{"formula": "CoNi2Zn", "sg": "I4/mmm", "case": "(100) surface, 7.1 Å film", "xc": "SOGGA", "electron work function [eV]": 4.7}
{"formula": "SbTaO4", "sg": "Pnna, no. 52", "case": "N-on-O substitution (N(O)) (2-fold site), 6.25% N-doped", "xc": "SOGGA11-X", "calculated largest eigenvalue gap in the neighborhood of the Fermi level [eV]": 3.569, "calculated gap between the highest occupied and lowest unoccupied levels [eV]": 3.569, "net spin magnetic moment per cell [Bohr magnetons]": 1, "highest spin moment of any atom [Bohr magnetons]": 0.577, "experiment": "undoped SbTaO4 (Pna21): band gap = 3.7 eV (powder, diffuse reflectance)"}
{"formula": "InAu2SbBi2", "sg": "Cm, no. 8", "xc": "MACE-MPA-0 (machine-learned potential)", "arithmetic mean of the Voigt and Reuss shear moduli [GPa]": 6.18, "polycrystalline Young's modulus (Hill) [GPa]": 17.84, "isotropic Poisson ratio (VRH)": 0.444, "speed of sound (longitudinal, polycrystalline) [km s⁻¹]": 2.414, "isotropic aggregate VS [km s⁻¹]": 0.769, "θD from elastic constants [K]": 86.08}
{"formula": "CaPt4Ge2", "sg": "P42/mnm", "case": "(001) surface, 3.9 Å film", "xc": "DFT-PBEsol", "electronic DOS in a window of about ±0.2 eV centered on the Fermi energy [states/eV per atom]": 0.581}